{"compound": "WB2", "space_group": "R-3m", "measured": "WB2 (P6/mmm): volume 8.03 Å³/atom (diffraction)", "method": "PET-OMAD-S (machine-learned potential)", "average volume per atom [Å3/atom]": 9}
{"compound": "FeNi4", "space_group": "I4/m", "method": "DFT-PBEsol", "average volume per atom [Å3/atom]": 11}